Formula; Symmetry; Theory; Remark; Result; experiment
NaCl-type SnSe; -; DFT (PBEsol); -; volume per atom 26 Å^3/atom; volume = 27.27 Å³/atom (diffraction)
Al6Cu2Pt; P-3m1; rVV10; doubtful: it includes the strain energy of another functional's geometry; ΔHf -0.4 eV atom⁻¹; -